Within WC, a (100)-cut slab of Au5Cu (about 10 Å thick) is found to have a vacuum work function of 4.79 eV.
The (010) surface of Sr2Ni2Sn2N (C2/m) (6.2 Å film) was studied in DFT-r2SCAN, where its vacuum work function equals 3.54 eV.
The (001) face of Y2GeSb (Cmcm) (6.1 Å film) was studied in DFT (LDA), where its vacuum work function equals 3.70 eV.
Within DFT-HSE06, the (100) face of D1a TiCu4 (11.6 Å film) is found to have a vacuum work function of 4.40 eV.
Within HSEsol, the (100) face of Ti2NbGe2 (P4/mbm) (6.8 Å film) is found to have a vacuum work function of 4.12 eV.
Within DFT-HSE06, the (110) face of AgAuSn (F-43m) (11.3 Å film) is found to have a vacuum work function of 4.39 eV.
Within DFT-PBEsol, the (11-20) face of Be2Hf (P6/mmm) (5.6 Å film) is found to have a vacuum work function of 4.35 eV.
The (10-10) surface of Y3IrAg2 (P-3m1) (12.8 Å film) was studied in DFT-PBEsol, where its vacuum work function equals 3.36 eV.
A (110)-cut slab of Ru2AuAl3 (about 11 Å thick (on the ordered crystal's own axes), with Mg for the outermost Al) was studied in optPBE-vdW, where its vacuum work function equals 4.28 eV.
I substituting for Se (3-fold site) in a sheet of Bi2Sb2Se3Te3 (1 in 6) was studied in LAK, where its vacuum work function equals 4.21 eV.
Within DFT-r2SCAN, the (110) face of Hf4CN (I41md) (10.7 Å film) is found to have a vacuum work function of 3.49 eV.
Within rVV10, an isolated sheet of ZrSeTe (P63mc) (5 layers) is found to have a vacuum work function of 5.03 eV.
The (111) face of Y6Al2C (Fm-3m) (5.5 Å film) was studied in HISS, where its vacuum work function equals 3.75 eV.
Within DFT-PBEsol, the (100) surface of Fe3Pt (I4/mmm) (5.5 Å film) is found to have a vacuum work function of 4.74 eV.
The (010) face of Ir2Rh3 (P21/m) (7.6 Å film) was studied in DFT-PBEsol, where its vacuum work function equals 5.39 eV.
Within DFT-PBEsol, the (010) face of CrCo5 (Amm2) (4.9 Å film) is found to have a vacuum work function of 4.58 eV.
The (100) face of TaWN (P4/nmm) (6.1 Å film) was studied in rev-vdW-DF2, where its vacuum work function equals 4.07 eV.
The (010) face of WSi2C3 (Imm2) (9.6 Å film) was studied in DFT-HSE06, where its vacuum work function equals 5.39 eV.
The (010) face of MgIn3Sn2 (Cmmm) (21.4 Å film) was studied in DFT-r2SCAN, where its vacuum work function equals 4.18 eV.
Within r2SCAN+D3(BJ)-ATM+SOC, the (010) face of Y2IrSi (Amm2) (4.1 Å film) is found to have a vacuum work function of 2.98 eV.
The (010) surface of CaNi2P4 (Fddd) (9.2 Å film) was studied in DFT-PBEsol, where its vacuum work function equals 4.07 eV.
The (110) face of Hf2TaNi (P4/mmm) (8.8 Å film) was studied in DFT-PBEsol, where its vacuum work function equals 4.20 eV.
Within DFT (LDA), the (010) face of In2AlNP2 (Imm2) (5.9 Å film) is found to have a vacuum work function of 4.78 eV.
Within DFT-PBEsol, the (101) face of VIr2 (I41/amd) (7.4 Å film) is found to have a vacuum work function of 4.73 eV.
The (100) surface of Pt2Cu5Ge (Pbam) (10.5 Å film) was studied in DFT-HSE06, where its vacuum work function equals 4.64 eV.
Within DFT-r2SCAN, the (0001) face of ZrTi6Ge4 (R-3m) (14.0 Å film) is found to have a vacuum work function of 4.66 eV.
Within DFT-PBEsol, the (11-20) face of Pb2SnS2Te (P-3m1) (6.4 Å film) is found to have a vacuum work function of 4.06 eV.
Within DFT-r2SCAN, the (11-20) face of CaHg2 (P6/mmm) (9.8 Å film) is found to have a vacuum work function of 3.83 eV.
The (110) face of HfPdCuIn (F-43m) (13.6 Å film) was studied in DFT-HSE06, where its vacuum work function equals 4.25 eV.
A (100) film of Ti2Al3 (about 8 Å thick ({110} on the underlying cubic axes)) was studied in EV93, where its vacuum work function equals 3.32 eV.
Within DFT-r2SCAN, the (100) face of LaGe (lanthanum monogermanide) (Cmcm) (9.1 Å film) is found to have a vacuum work function of 3.11 eV.
Experimentally, WTe2 (Pmn21) has a work function of 4.9 eV ((001) face, laser ARPES). An isolated sheet of 1T'-tungsten telluride (P21/m) (2 layers) was studied in rev-vdW-DF2, where its vacuum work function equals 4.70 eV.